Calculated properties

YThBeAl2Si3 (P63mc), (0001) surface / r²SCAN / surface energy 0.93 J/m2
ZnSiP2 (Pca21), (010) surface / r²SCAN / ionization potential 5.78 eV
LiSi3As3 (P6_3/m, No. 176) / HSE06 / calculated band gap 1.70 eV
tetrataenite (FeNi) / r²SCAN / volume 11.2 Å³/atom [experiment: volume 11.49 Å³/atom (diffraction)]
Sn6Ge16IrSbO48 (P1, No. 1), start: r²SCAN / GW (G0W0 from r2SCAN) / calculated band gap 2.63 eV
Sm2ScAu3Sb4 (I-42d, No. 122) / r²SCAN / density 9.77 g/cm³ / energy above competing phases 31 meV/atom
Nb2Ni8InBi2 (I4/mmm) / r²SCAN / magnetic moment 0.00 μB/atom
M'-YTaO4 (P2/c, No. 13) / r²SCAN / calculated least direct gap 4.98 eV [experiment: YTaO4 (C2/c): optical gap 5.0 eV (single crystal, absorption edge from Tauc plots of polarized transmittance)]